{"formula": "InAuPdSn", "sg": "P3m1", "xc": "PBEsol", "direction-averaged ρλ [10⁻¹⁶ Ω m²]": 9.465, "in-plane ρ_0 × λ (⊥ c) [10⁻¹⁶ Ω m²]": 8.174, "ρ_0λ along c [10⁻¹⁶ Ω m²]": 13.84, "Poisson's ratio (Hill)": 0.399}
{"formula": "PtAu", "sg": "P4/mmm", "xc": "PBEsol", "direction-averaged ρλ [10⁻¹⁶ Ω m²]": 7.244, "in-plane ρ_0 × λ (⊥ c) [10⁻¹⁶ Ω m²]": 6.710, "ρ_0λ along c [10⁻¹⁶ Ω m²]": 8.616, "Poisson's ratio (Hill)": 0.419, "aggregate compressional wave velocity V_P [km s⁻¹]": 3.692, "transverse sound velocity v_t of the polycrystalline aggregate [km s⁻¹]": 1.377}
{"formula": "MoRhAl₂", "sg": "P4/mmm", "xc": "PBEsol", "direction-averaged ρλ [10⁻¹⁶ Ω m²]": 7.865, "in-plane ρ_0 × λ (⊥ c) [10⁻¹⁶ Ω m²]": 9.258, "ρ_0λ along c [10⁻¹⁶ Ω m²]": 6.045, "Poisson's ratio (Hill)": 0.281, "aggregate compressional wave velocity V_P [km s⁻¹]": 6.594, "transverse sound velocity v_t of the polycrystalline aggregate [km s⁻¹]": 3.639}
{"formula": "TiRuNiAl", "sg": "P4mm", "xc": "PBEsol", "direction-averaged ρλ [10⁻¹⁶ Ω m²]": 16.84, "in-plane ρ_0 × λ (⊥ c) [10⁻¹⁶ Ω m²]": 11.97, "ρ_0λ along c [10⁻¹⁶ Ω m²]": 91.04, "Poisson's ratio (Hill)": 0.290, "aggregate compressional wave velocity V_P [km s⁻¹]": 6.663, "transverse sound velocity v_t of the polycrystalline aggregate [km s⁻¹]": 3.622}
{"formula": "ZrAu₂", "sg": "I4/mmm", "xc": "PBEsol", "direction-averaged ρλ [10⁻¹⁶ Ω m²]": 30.67, "in-plane ρ_0 × λ (⊥ c) [10⁻¹⁶ Ω m²]": 27.00, "ρ_0λ along c [10⁻¹⁶ Ω m²]": 42.13, "Poisson's ratio (Hill)": 0.399}
{"formula": "HfZrCAs", "sg": "P4/mmm", "xc": "PBEsol", "direction-averaged ρλ [10⁻¹⁶ Ω m²]": 12.38, "in-plane ρ_0 × λ (⊥ c) [10⁻¹⁶ Ω m²]": 12.78, "ρ_0λ along c [10⁻¹⁶ Ω m²]": 11.64, "Poisson's ratio (Hill)": 0.239, "aggregate compressional wave velocity V_P [km s⁻¹]": 5.834, "transverse sound velocity v_t of the polycrystalline aggregate [km s⁻¹]": 3.417}
{"formula": "BaAlSi", "sg": "P-6m2", "case": "at the lattice parameters of BaAlGe", "xc": "PBEsol", "direction-averaged ρλ [10⁻¹⁶ Ω m²]": 20.62, "in-plane ρ_0 × λ (⊥ c) [10⁻¹⁶ Ω m²]": 16.50, "ρ_0λ along c [10⁻¹⁶ Ω m²]": 41.24, "Poisson's ratio (Hill)": 0.185, "aggregate compressional wave velocity V_P [km s⁻¹]": 4.982, "transverse sound velocity v_t of the polycrystalline aggregate [km s⁻¹]": 3.096}
{"formula": "TaIr₂Al", "sg": "P4/mmm", "xc": "PBEsol", "direction-averaged ρλ [10⁻¹⁶ Ω m²]": 8.978, "in-plane ρ_0 × λ (⊥ c) [10⁻¹⁶ Ω m²]": 8.658, "ρ_0λ along c [10⁻¹⁶ Ω m²]": 9.695, "Poisson's ratio (Hill)": 0.276, "aggregate compressional wave velocity V_P [km s⁻¹]": 5.231, "transverse sound velocity v_t of the polycrystalline aggregate [km s⁻¹]": 2.908}
{"formula": "TaVC₂", "sg": "R3m", "xc": "PBEsol", "direction-averaged ρλ [10⁻¹⁶ Ω m²]": 11.09, "in-plane ρ_0 × λ (⊥ c) [10⁻¹⁶ Ω m²]": 10.33, "ρ_0λ along c [10⁻¹⁶ Ω m²]": 13.03, "Poisson's ratio (Hill)": 0.354, "aggregate compressional wave velocity V_P [km s⁻¹]": 6.083, "transverse sound velocity v_t of the polycrystalline aggregate [km s⁻¹]": 2.895}
{"formula": "TiHfCN", "sg": "P4/mmm", "xc": "r²SCAN", "direction-averaged ρλ [10⁻¹⁶ Ω m²]": 10.27, "in-plane ρ_0 × λ (⊥ c) [10⁻¹⁶ Ω m²]": 10.45, "ρ_0λ along c [10⁻¹⁶ Ω m²]": 9.943, "Poisson's ratio (Hill)": 0.200, "aggregate compressional wave velocity V_P [km s⁻¹]": 7.511, "transverse sound velocity v_t of the polycrystalline aggregate [km s⁻¹]": 4.598, "lab value": "TiHfCN (alloy, Fm-3m): Poisson's ratio 0.21 (sound velocity)"}
{"formula": "TiW₂Al", "sg": "P4/mmm", "xc": "r²SCAN", "direction-averaged ρλ [10⁻¹⁶ Ω m²]": 10.18, "in-plane ρ_0 × λ (⊥ c) [10⁻¹⁶ Ω m²]": 15.79, "ρ_0λ along c [10⁻¹⁶ Ω m²]": 5.955, "Poisson's ratio (Hill)": 0.297, "aggregate compressional wave velocity V_P [km s⁻¹]": 5.136, "transverse sound velocity v_t of the polycrystalline aggregate [km s⁻¹]": 2.761}
{"formula": "InAuCuSb", "sg": "P3m1", "xc": "PBEsol", "direction-averaged ρλ [10⁻¹⁶ Ω m²]": 11.90, "in-plane ρ_0 × λ (⊥ c) [10⁻¹⁶ Ω m²]": 10.78, "ρ_0λ along c [10⁻¹⁶ Ω m²]": 15.03, "Poisson's ratio (Hill)": 0.343, "aggregate compressional wave velocity V_P [km s⁻¹]": 3.694, "transverse sound velocity v_t of the polycrystalline aggregate [km s⁻¹]": 1.807}
{"formula": "HfMoSi", "sg": "P3m1", "xc": "PBEsol", "direction-averaged ρλ [10⁻¹⁶ Ω m²]": 13.47, "in-plane ρ_0 × λ (⊥ c) [10⁻¹⁶ Ω m²]": 10.92, "ρ_0λ along c [10⁻¹⁶ Ω m²]": 25.25, "Poisson's ratio (Hill)": 0.368, "aggregate compressional wave velocity V_P [km s⁻¹]": 4.727, "transverse sound velocity v_t of the polycrystalline aggregate [km s⁻¹]": 2.162}
{"formula": "TiTaC₂", "sg": "P4/mmm", "xc": "PBEsol", "direction-averaged ρλ [10⁻¹⁶ Ω m²]": 9.353, "in-plane ρ_0 × λ (⊥ c) [10⁻¹⁶ Ω m²]": 9.335, "ρ_0λ along c [10⁻¹⁶ Ω m²]": 9.389, "Poisson's ratio (Hill)": 0.202, "aggregate compressional wave velocity V_P [km s⁻¹]": 7.830, "transverse sound velocity v_t of the polycrystalline aggregate [km s⁻¹]": 4.784}
{"formula": "TaWGe", "sg": "P3m1", "xc": "PBEsol", "direction-averaged ρλ [10⁻¹⁶ Ω m²]": 13.36, "in-plane ρ_0 × λ (⊥ c) [10⁻¹⁶ Ω m²]": 13.82, "ρ_0λ along c [10⁻¹⁶ Ω m²]": 12.53, "Poisson's ratio (Hill)": 0.339, "aggregate compressional wave velocity V_P [km s⁻¹]": 4.318, "transverse sound velocity v_t of the polycrystalline aggregate [km s⁻¹]": 2.131}
{"formula": "Mo3Al", "sg": "Pm-3m", "xc": "PBEsol", "direction-averaged ρλ [10⁻¹⁶ Ω m²]": 7.477}
{"formula": "TiMoGe₂", "sg": "P4mm", "xc": "r²SCAN", "direction-averaged ρλ [10⁻¹⁶ Ω m²]": 11.93, "in-plane ρ_0 × λ (⊥ c) [10⁻¹⁶ Ω m²]": 8.916, "ρ_0λ along c [10⁻¹⁶ Ω m²]": 36.91, "Poisson's ratio (Hill)": 0.268, "aggregate compressional wave velocity V_P [km s⁻¹]": 6.005, "transverse sound velocity v_t of the polycrystalline aggregate [km s⁻¹]": 3.381}
{"formula": "TiMo₃", "sg": "P4/mmm", "xc": "PBEsol", "direction-averaged ρλ [10⁻¹⁶ Ω m²]": 6.615, "in-plane ρ_0 × λ (⊥ c) [10⁻¹⁶ Ω m²]": 6.209, "ρ_0λ along c [10⁻¹⁶ Ω m²]": 7.608, "Poisson's ratio (Hill)": 0.321, "aggregate compressional wave velocity V_P [km s⁻¹]": 6.246, "transverse sound velocity v_t of the polycrystalline aggregate [km s⁻¹]": 3.211}
{"formula": "TaWC", "sg": "P3m1", "xc": "PBEsol", "direction-averaged ρλ [10⁻¹⁶ Ω m²]": 10.91, "in-plane ρ_0 × λ (⊥ c) [10⁻¹⁶ Ω m²]": 11.59, "ρ_0λ along c [10⁻¹⁶ Ω m²]": 9.750, "Poisson's ratio (Hill)": 0.256, "aggregate compressional wave velocity V_P [km s⁻¹]": 5.762, "transverse sound velocity v_t of the polycrystalline aggregate [km s⁻¹]": 3.301}
{"formula": "Nb2AsP", "sg": "P-6m2", "xc": "PBEsol", "direction-averaged ρλ [10⁻¹⁶ Ω m²]": 47.72, "in-plane ρ_0 × λ (⊥ c) [10⁻¹⁶ Ω m²]": 63.09, "ρ_0λ along c [10⁻¹⁶ Ω m²]": 32.09, "Poisson's ratio (Hill)": 0.245, "aggregate compressional wave velocity V_P [km s⁻¹]": 6.763, "transverse sound velocity v_t of the polycrystalline aggregate [km s⁻¹]": 3.933}
{"formula": "RuCoSi₂", "sg": "P4/mmm", "xc": "PBEsol", "direction-averaged ρλ [10⁻¹⁶ Ω m²]": 12.15, "in-plane ρ_0 × λ (⊥ c) [10⁻¹⁶ Ω m²]": 9.806, "ρ_0λ along c [10⁻¹⁶ Ω m²]": 23.26, "Poisson's ratio (Hill)": 0.343, "aggregate compressional wave velocity V_P [km s⁻¹]": 6.893, "transverse sound velocity v_t of the polycrystalline aggregate [km s⁻¹]": 3.368}
{"formula": "ZrNbC2", "sg": "P-3m1", "xc": "PBEsol", "direction-averaged ρλ [10⁻¹⁶ Ω m²]": 12.34, "in-plane ρ_0 × λ (⊥ c) [10⁻¹⁶ Ω m²]": 12.87, "ρ_0λ along c [10⁻¹⁶ Ω m²]": 11.41, "Poisson's ratio (Hill)": 0.263, "aggregate compressional wave velocity V_P [km s⁻¹]": 7.891, "transverse sound velocity v_t of the polycrystalline aggregate [km s⁻¹]": 4.474}
{"formula": "NbRu₂Al", "sg": "P4/mmm", "xc": "PBEsol", "direction-averaged ρλ [10⁻¹⁶ Ω m²]": 27.91, "in-plane ρ_0 × λ (⊥ c) [10⁻¹⁶ Ω m²]": 36.99, "ρ_0λ along c [10⁻¹⁶ Ω m²]": 18.72, "Poisson's ratio (Hill)": 0.287, "aggregate compressional wave velocity V_P [km s⁻¹]": 6.629, "transverse sound velocity v_t of the polycrystalline aggregate [km s⁻¹]": 3.624}
{"formula": "TiTaW₂", "sg": "P4mm", "xc": "PBEsol", "direction-averaged ρλ [10⁻¹⁶ Ω m²]": 5.685, "in-plane ρ_0 × λ (⊥ c) [10⁻¹⁶ Ω m²]": 5.153, "ρ_0λ along c [10⁻¹⁶ Ω m²]": 7.163, "Poisson's ratio (Hill)": 0.347, "aggregate compressional wave velocity V_P [km s⁻¹]": 4.566, "transverse sound velocity v_t of the polycrystalline aggregate [km s⁻¹]": 2.208}